{"formula": "MnP-type IrSi", "sg": "Pnma", "case": "at 10 GPa", "experiment": "IrSi (Pnma) at ambient pressure: volume = 13.99 Å³/atom (diffraction)", "xc": "DFT (PBEsol)", "cell volume per atom [Å³/atom]": 13.5}
{"formula": "NbW₂Mo", "sg": "Pm", "case": "at 2 GPa", "xc": "DFT (PBE)", "cell volume per atom [Å³/atom]": 16.3}
{"formula": "YLuTa₂O₈", "sg": "C2", "case": "+1% uniaxial strain along [010]", "xc": "r2SCAN meta-GGA", "cell volume per atom [Å³/atom]": 12.2}
{"formula": "B2 NiMn", "sg": "Pm-3m", "case": "at 1.5 GPa", "experiment": "NiMn (Pm-3m) at ambient pressure: volume = 13.23 Å³/atom (diffraction)", "xc": "r2SCAN meta-GGA", "cell volume per atom [Å³/atom]": 12.3}
{"formula": "MgSiN₂", "sg": "R3m", "xc": "PBE+D3", "cell volume per atom [Å³/atom]": 10.9}
{"formula": "ZnB₂I₈", "sg": "P-3m1", "xc": "PBE+D3(BJ)", "cell volume per atom [Å³/atom]": 38.2}
{"formula": "ZnGe₂O₃", "sg": "P4/nmm", "xc": "rev-vdW-DF2", "cell volume per atom [Å³/atom]": 14.8}
{"formula": "W2Mo2Ge3Si5", "sg": "Pm", "case": "+2% uniaxial strain along [010]", "xc": "DFT (PBEsol)", "cell volume per atom [Å³/atom]": 14.1}
{"formula": "cubic perovskite YAlO3", "sg": "Pm-3m", "experiment": "YAlO3 (P63/mmc): volume = 12.34 Å³/atom (diffraction)", "xc": "DFT (PBEsol)", "cell volume per atom [Å³/atom]": 9.9}
{"formula": "PbSnO₂S", "sg": "I4mm", "xc": "DFT (PBE)", "cell volume per atom [Å³/atom]": 18.1}
{"formula": "TaNb₂N₃", "sg": "P2₁/m", "case": "+1% uniaxial strain along [001]", "xc": "DFT (PBEsol)", "cell volume per atom [Å³/atom]": 10.5}
{"formula": "δ-NbNi₃", "case": "+1.2% biaxial strain in the (010) plane", "experiment": "unstrained NbNi3 (Pmmn): volume = 12.44 Å³/atom (diffraction)", "xc": "PET-MAD-S 1.6 (machine-learned potential)", "cell volume per atom [Å³/atom]": 12.2}
{"formula": "2H-WSSe", "xc": "PBE+D3(BJ)", "cell volume per atom [Å³/atom]": 18.5}
{"formula": "In₈SeSTe₆", "sg": "Cmm2", "case": "+1.5% uniaxial strain along [010]", "xc": "PET-OMat-S (machine-learned potential)", "cell volume per atom [Å³/atom]": 32.8}
{"formula": "SnTe2", "sg": "Fd-3m", "xc": "r2SCAN meta-GGA", "cell volume per atom [Å³/atom]": 33.7}
{"formula": "SbNbS₄", "sg": "P-6m2", "case": "+1% biaxial strain in the (0001) plane", "xc": "PBE+D3(BJ)", "cell volume per atom [Å³/atom]": 20.5}
{"formula": "ordered Sn₀.₂Ge₀.₄Si₀.₄", "sg": "R3m", "case": "at 4 GPa", "xc": "PET-OMat-S (machine-learned potential)", "cell volume per atom [Å³/atom]": 23.3}
{"formula": "GaN", "case": "+0.5% biaxial strain in the (0001) plane", "experiment": "unstrained GaN (P63mc): volume = 11.52 Å³/atom (diffraction)", "xc": "PET-OMAD-S (machine-learned potential)", "cell volume per atom [Å³/atom]": 11.5}
{"formula": "TiGeSi", "sg": "Fdd2", "xc": "PET-OMAD-S (machine-learned potential)", "cell volume per atom [Å³/atom]": 14.6}
{"formula": "FePd", "sg": "Pm-3m", "case": "at 1.5 GPa", "xc": "AM05", "remark": "not the ground state", "cell volume per atom [Å³/atom]": 13.3}
{"formula": "rock-salt CaS", "case": "-1.5% biaxial strain in the (001) plane", "experiment": "unstrained CaS (Fm-3m): volume = 23.03 Å³/atom (diffraction)", "xc": "DFT (PBE)", "cell volume per atom [Å³/atom]": 22.7}
{"formula": "CdSnO₃", "sg": "R32", "case": "at 5 GPa", "xc": "PET-OMat-S (machine-learned potential)", "cell volume per atom [Å³/atom]": 13.0}
{"formula": "Cs2SnBrI5", "sg": "I4mm", "case": "+2.4% biaxial strain in the (001) plane", "xc": "DFT (PBEsol)", "cell volume per atom [Å³/atom]": 42.8}
{"formula": "B2 MgSc", "sg": "Pm-3m", "case": "+2% uniaxial strain along [110]", "xc": "PET-MAD-S 1.6 (machine-learned potential)", "cell volume per atom [Å³/atom]": 23.6}